[r2SCAN] Ho₃S₄ in Cmmm, (201) surface: surface energy = 0.59 J/m²
[HSEsol] M'-LuTaO₄ in P2/c: volume = 11.6 Å³ per atom; vs measured: volume 11.92 Å³/atom (diffraction)
[r2SCAN] Fe₆Zn₂C in P4/mmm: volume = 11.5 Å³ per atom
[phonons at Γ and the response to a field (r2SCAN+rVV10)] In₂TeS₂ in I4₁md: static permittivity, as AMSET was given it = 8.3, polar phonon's effective energy = 23 meV
[r2SCAN+rVV10] chalcopyrite CdGeP₂: shear modulus = 39 GPa, Young's modulus = 99 GPa
[r2SCAN+U] PbMn₄O₈ in C2/m: largest atomic moment = 3.11 μB, magnetisation = 1.09 T, size of the spin polarisation at Fermi level = 89 %, lead of parallel spins over the best other order = 12 meV per magnetic atom
[r2SCAN+rVV10] Sr3TaAs3O in Pnma: shear modulus = 24 GPa, Young's modulus = 61 GPa
[Boltzmann equation in PET-MAD, on a structure that the potential relaxed and DFT didn't] Cu₂ZnGeTe₄ in I4̄, temperature: 300: share of the lattice thermal conductivity that is tunnelling between modes at 300 K by the Boltzmann equation in a learned potential = 0.81 %, share of the heat-carrying phonons' scattering that is by four-phonon collisions at 300 K by the Boltzmann equation in a learned potential = 14.6 %, free path beyond which half of the heat is carried at 300 K by the Boltzmann equation in a learned potential = 145.3 nm, lattice thermal conductivity along a at 300 K by the Boltzmann equation in a learned potential = 10.13 W/(m K), lattice thermal conductivity along b at 300 K by the Boltzmann equation in a learned potential = 10.13 W/(m K), lattice thermal conductivity along c at 300 K by the Boltzmann equation in a learned potential = 9.72 W/(m K); vs measured: thermal conductivity 3.8 W/(m K) (295 K, less the electrons' part, lattice part)
[r2SCAN] Cs2IrOCl5 in I4mm, (101) surface: surface energy = 0.09 J/m²
[HSE06] Zn₂SbI in I4̄2d: calculated least direct gap = 2.06 eV
[r2SCAN+rVV10] MgHg₂CdSe₄ in I4̄2m, (001) surface: ionization energy = 5.92 eV
[r2SCAN] BaGa₂O₄ in P6₃: calculated band gap = 3.76 eV
[r2SCAN] Ga₈SiO₁₄ in Pmc2₁, (001) surface (remark: perhaps lowered by a distortion): surface energy = 1.11 J/m²
[r2SCAN] CuCoBr₄ in P2/m: largest atomic moment = 2.59 μB, magnetisation = 0.00 T, lead of parallel spins over the best other order = -5 meV per magnetic atom
[r2SCAN+U] Li₄NiSb₂O₈ in P2₁/c (remark: the magnetic order is undecided): magnetic moment = 0.13 μB per atom
[a photodiode's simulation (drift-diffusion, with HSE06's gap and AMSET on r2SCAN's bands)] B1 ScN, wavelength: 355, thickness: 2000, diameter: 80, bias: 5, gap: HSE06, bands: semilocal: quantum efficiency at 355 nm = 100 %